r2SCAN meta-GGA predicts that orthorhombic SrLuCuSe2S (Cmcm, #63) has a mean Bader charge (Sr) of 1.54 e, a mean Bader charge (Lu) of 1.92 e, a mean Bader charge (Cu) of 0.35 e, a mean Bader charge (Se) of -1.26 e and a mean Bader charge (S) of -1.30 e. r2SCAN meta-GGA predicts that Ba2Pd(AsO4)2 (C2/m) has a formation energy of -2.01 eV/atom. r2SCAN meta-GGA gives cubic Ba2PtHfO6 (Fm-3m, #225) a formation energy of -2.70 eV/atom. r2SCAN meta-GGA predicts that monoclinic Y3Zn4Al7 (C2/m, #12) has a nearest neighbours (Zn–Al) of 2.50 Å and a nearest neighbours (Y–Zn) of 3.04 Å. HSE06 hybrid DFT predicts that cubic Na4FeI6F (F-43m, #216) has a calculated least direct gap of 1.86 eV and a calculated band gap with spin-orbit coupling of 1.67 eV. HSE06 hybrid DFT gives orthorhombic LiCu3O2 (Ibam, #72) a calculated band gap of 1.88 eV. r2SCAN+rVV10 predicts that trigonal MgSe2O6F2 (P-3, #147) has an electron density of states mass of 0.69 m_e, an effective density of conduction states at 300 K of 1.4e+19 per cm³, a distance to the next conduction band of 1.15 eV, a hole mass of 8.5 m_e, a hole density of states mass of 21 m_e and an effective density of valence states at 300 K of 2.5e+21 per cm³. r2SCAN+U gives tetragonal HfGeVO6 (P42nm, #102) a mean electron effective mass of 12.00 m_e. r2SCAN meta-GGA predicts that monoclinic Ba2Pt2Sn (C2/c, #15) has a mean interband ε2 from 800 to 2500 nm of 25. r2SCAN+U gives rhombohedral NaTl2V3F12 (R-3m, #166) a Curie temperature of 12 K, a mean field temperature of 30 K, a Curie Weiss temperature of 30 K and a magnon bandwidth of 12 meV. r2SCAN meta-GGA gives tetragonal Rh3PtGa4 (I4/mmm, #139) a permittivity at 633 nm (ε1) of 2.2 and a permittivity at 633 nm (ε2) of 13. r2SCAN+rVV10 gives PdInTiTe3 (P21/m) a reflectance (450 nm) of 46 %, a reflectance (550 nm) of 48 %, a reflectance (633 nm) of 48 % and a reflectance (650 nm) of 48 %. r2SCAN meta-GGA predicts that C11b Zr2Pd has a width of hyperbolic range of 0.00 eV and a mean interband ε2 from 800 to 2500 nm of 35. r2SCAN shifted to the HSE06 gap gives rhombohedral LiCuNb2O6 (R3, #146) a refractive index at long wavelengths of 2.44, an electronic permittivity of 5.97, a refractive index at 589 nm of 2.71, a birefringence at long wavelengths of 0.168, a birefringence at 589 nm of 0.243 and an onset of direct absorption at 1 per μm of 2.42 eV. r2SCAN meta-GGA gives tetragonal ScZr2Rh9 (P4/mmm, #123) a mean Bader charge (Sc) of 1.61 e, a mean Bader charge (Zr) of 1.76 e and a mean Bader charge (Rh) of -0.57 e. r2SCAN meta-GGA gives Ti2CoAg (P4/mmm) a resistivity times mean free path along worst axis of 14.5 ×10⁻¹⁶ Ω m² and a spin polarisation of current of 47 %. Measurements on LaNi2P2 (I4/mmm) find a Debye temperature of 426 K (ThCr2Si2-type body-centred tetragonal, ceramic, calorimetric, low-temperature heat capacity). r2SCAN meta-GGA predicts that tetragonal LaNi2P2 (I4/mmm, #139) (remark: metallic, and in good metals electrons carry most of the heat) has an electronic thermal conductivity by Wiedemann Franz at 300 K of 18 W/(m K), a bulk over shear modulus of 2.04, a longitudinal sound speed of 5.05 km/s, a transverse sound speed of 2.75 km/s, a mean sound speed of 3.07 km/s, a Debye temperature of 362 K and a minimum lattice thermal conductivity of 0.92 W/(m K). HSE06 hybrid DFT gives orthorhombic LaNpN3 (Imma, #74) a calculated band gap of 1.74 eV. r2SCAN meta-GGA predicts that hexagonal Rb3Rh2Br9 (P63/mmc, #194) has a r2SCAN gap without the coupling of 1.41 eV. r2SCAN+U gives monoclinic K2MnCl4F2 (C2/m, #12) a mean Bader basin volume (K) of 20.8 Å³, a mean Bader basin volume (Mn) of 7.6 Å³, a mean Bader basin volume (Cl) of 30.3 Å³ and a mean Bader basin volume (F) of 16.9 Å³. r2SCAN+rVV10 predicts that monoclinic AuTeSe4 (C2/m, #12) has a mean Bader basin volume (Au) of 23.4 Å³, a mean Bader basin volume (Te) of 29.3 Å³ and a mean Bader basin volume (Se) of 25.4 Å³. r2SCAN meta-GGA predicts that α-B6O has a formation energy of -0.75 eV/atom. r2SCAN meta-GGA gives Mo3CoB3 (Cmcm) a states at the Fermi level per eV per atom of its element (Mo 4d) of 0.61, a states at the Fermi level per eV per atom of its element (Co 3d) of 0.98 and a states at the Fermi level per eV per atom of its element (B 2p) of 0.097. r2SCAN+U gives EuCoTeO6 (P-31c) a field gradient Vzz (Co) of -0.61 ×10²¹ V/m², a field gradient's asymmetry (Co) of 0.72, a quadrupole coupling size (Co) of 6.18 MHz, a highest NQR line (Co) of 1.25 MHz, a field gradient Vzz (Te) of 4.08 ×10²¹ V/m² and a field gradient's asymmetry (Te) of 0.22.